Formula  Space group  Case  Method  Remark  Result  experimental value
ZrBi  P4/nmm  neutral Bi self-interstitial (Biᵢ), 32-site supercell  EV93  -  density of electronic states g(E) within roughly 0.4 eV on either side of the Fermi level 0.642 states/eV per atom  -
Hf2Ge  I4/mcm  (101) surface, 10.2 Å film  DFT-HSE06  doubtful: it includes the strain energy of another functional's geometry  specific surface energy 2.18 J/m²  -
Cr3Si-type Nb₃Si  -  substitutional Bi impurity at the Si site (Bi_Si), 12.5% Bi doping  HISS  -  density of electronic states g(E) within roughly 0.4 eV on either side of the Fermi level 0.785 states/eV per atom  -
rutile SnO2  P42/mnm  Na substituting for Sn, 12.5% Na  DFT (LDA)  doubtful  total magnetic moment per cell 0.002 μ_B; highest spin moment of any atom 0.000 μ_B  -
Cr  Pm3̄n  Mg substitutional (Mg_Cr) (12-fold site), 3.12% Mg doping  BEEF-vdW  -  density of electronic states g(E) within roughly 0.4 eV on either side of the Fermi level 0.967 states/eV per atom  -
CuMnSeTe  Cm  neutral Mn antisite on the Cu site (Mn_Cu), 32-atom supercell, elemental reference states  DFT-HSE06  doubtful: it includes the strain energy of another functional's geometry  ΔE_f -0.90 eV  -
Nb₃AgHg  Fmm2  -  DFT-r2SCAN  -  mean atomic volume 18.3 Å³ per atom  -
Y₂Cu₂O₅  C2/m  -  r²SCAN+rVV10+SOC  -  calculated band-gap energy 0.00 eV  -
Ti₆C₅F  C2/m  -  DFT-r2SCAN  -  unit-cell edge length a 5.364 Å; unit-cell edge length b 9.259 Å; lattice parameter c 5.344 Å  -
MgCr₂Te₄  Fd3̄m  neutral Cr monovacancy (V_Cr), 28-atom supercell, elemental reference states  r²SCAN+rVV10  doubtful: it includes the strain energy of another functional's geometry  ΔE_f 3.12 eV  -
GeC  P2/m  two-dimensional (2D) nanosheet, 1 ML  HSE06+D3(BJ)  -  calculated minimum vertical band gap 1.578 eV  -
CaMgF₄  C2/c  (010) surface plane, 10.8 Å thick film  DFT-r2SCAN  -  VBM depth below vacuum 9.44 eV  -
Cr₂GaC MAX phase  -  substitutional Y impurity at the Cr site (Y_Cr), site fraction 1/16  AM05  doubtful: it includes the strain energy of another functional's geometry  substitution energy 2.37 eV  -
Cs₂KIrF₆  Fm3̄m  -  WC  -  electron effective mass m* 1.62 m_e  -
PbTe2  I4/mcm  (100) surface, 13.8 Å film  PET-MAD-S 1.6 (machine-learned potential)  -  specific surface energy 0.29 J/m²  -
ordered Ta₃W₀.₅Mo₀.₅  I4/mmm  neutral W antisite on the Mo site (W_Mo), 32-atom supercell, elemental reference states  DFT-r2SCAN  -  ΔE_f 0.22 eV  -
SmMnSi  P4/nmm  -  DFT-r2SCAN  doubtful: it relaxed to a cell whose proportions differ from the given one's by over 8%  mean atomic volume 21.2 Å³ per atom  -
La5ScZn4  -  (110) film, about 8 Å thick, with Hg for the outermost Zn  vdW-DF-C09  -  density of electronic states g(E) within roughly 0.2 eV on either side of the Fermi level 1.097 states/eV per atom  -
BeAg₂SiSe₄  I4̄  substitutional Co impurity at the Ag site (Co_Ag) (site 1 of 2), site fraction 1/10  BEEF-vdW  -  total magnetic moment per cell 1.999 μ_B; highest spin moment of any atom 1.773 μ_B  -
MgZr₂N₃  Pnma  substitutional Sn impurity at the Mg site (Sn_Mg), site fraction 1/8  r²SCAN+rVV10  doubtful: it includes the strain energy of another functional's geometry  substitution energy 4.43 eV  -
ordered Cd₀.₅Zn₀.₅S₀.₆₂₅Te₀.₃₇₅  P3m1  substitutional Cl impurity at the S site (Cl_S) (site 5 of 5), site fraction 1/15  DFT (LDA)  doubtful: it includes the strain energy of another functional's geometry  substitution energy 0.81 eV  -
VWRu  -  film, in (100) orientation,, roughly 8 Å in thickness, outermost Ru sites occupied by Fe  PBEsol+DMFT  -  largest persistent d-electron local moment in the paramagnet 2.096 μ_B; largest instantaneous d-shell magnetic moment 2.504 μ_B  -
BaCaNi2Si2  P4mm  Au substituting for Ni, 1 in 8  DFT (LDA)  -  density of electronic states g(E) within roughly 0.4 eV on either side of the Fermi level 0.691 states/eV per atom  -
Ca₃ZnAl₃Ge₂  P6̄2m  -  WC  -  density of electronic states g(E) within roughly 0.4 eV on either side of the Fermi level 0.319 states/eV per atom  -
VSb₂Se₄  C2/m  neutral vanadium monovacancy (v_V) (site 2 of 2), 28-site supercell  DFT (LDA)  -  calculated gap between the highest occupied and lowest unoccupied levels 0.000 eV  -
K₃TiNb₂O₉  P3̄m1  neutral Nb monovacancy (V_Nb), 30-site supercell  DFT-r2SCAN  -  density of electronic states g(E) within roughly 0.4 eV on either side of the Fermi level 0.356 states/eV per atom  -
Cu₂HgSnSeS₃  Cm  -  DFT-r2SCAN  -  formation energy per atom -0.37 eV per atom  -
MgCu5O8  I-4m2  Ag substituting for Cu (4-fold site), 1 in 10  DFT-PBEsol  not the ground state  unit-cell edge length a 5.870 Å; lattice parameter c 8.406 Å; ⟨d⟩ from the doped site to its 4 NNs 2.115 Å; ΔV/V (per-atom volumes) 2.864 %  -
ordered Mg₀.₂₅Zn₀.₇₅O  Pmc2₁  substitutional N impurity at the O site (N_O) (site 3 of 4), site fraction 1/16  PBEsol+U  -  calculated maximum bandgap in the neighbourhood of the Fermi energy 1.093 eV; calculated gap between the highest occupied and lowest unoccupied levels 0.000 eV  Mg0.25Zn0.75O (alloy, wurtzite, P63mc): band gap = 3.8 eV (film, 300 K, optical absorption)
CaCo₆As₄  P6̄m2  substitutional Ir impurity at the Co site (Ir_Co) (11-fold site), site fraction 1/18  DFT-HSE06  -  density of electronic states g(E) within roughly 0.4 eV on either side of the Fermi level 0.429 states/eV per atom  -
AgCuF₆  P312  neutral F monovacancy (V_F), 24-atom supercell, elemental reference states  DFT-r2SCAN  -  ΔE_f 1.57 eV  -
NaMn3O6  C2/m  (100) surface, 9.4 Å film  DFT-PBEsol  -  net magnetization 0.90 μ_B/atom  -